B20 RuGe: calculated and measured properties

Melting point: calculated: DFT-PBEsol 1642 K; DFT-r2SCAN 1506 K | lab: 1783 K (differential thermal analysis)
Band gap: calculated: QSGW with the vertex 0.23 eV; DFT-PBEsol 0.14 eV; DFT-PBE 0.14 eV; PBEsol+DMFT 0.00 eV; rVV10 0.13 eV; DFT (LDA) 0.13 eV; RPBE 0.12 eV; DFT-r2SCAN 0.18 eV; PBE0 1.25 eV; r²SCAN+D3 0.19 eV; mBJ 0.17 eV; DFT-HSE06 0.62 eV; r²SCAN+D4 0.19 eV; GW (G₀W₀@HSE06) 0.45 eV | lab: 0.15 eV (B20 cubic, ceramic, electrical resistivity)
Lattice constant a: calculated: MS2 4.82 Å; B3LYP 4.922 Å; DFT-HSE06 4.827 Å; r²SCAN0 4.805 Å; BLYP 5.01 Å; revPBE+D3 4.81 Å; DFT-PBE 4.892 Å; DFT-PBEsol 4.83 Å; vdW-DF2 5.07 Å; PBE0 4.826 Å; BEEF-vdW 4.903 Å; DFT (LDA) 4.797 Å; DFT-r2SCAN 4.857 Å; vdW-DF-cx 4.837 Å | lab: 4.846 Å (FeSi type, x-ray diffraction); 4.847 Å (X-ray diffraction); 4.85 Å (cubic)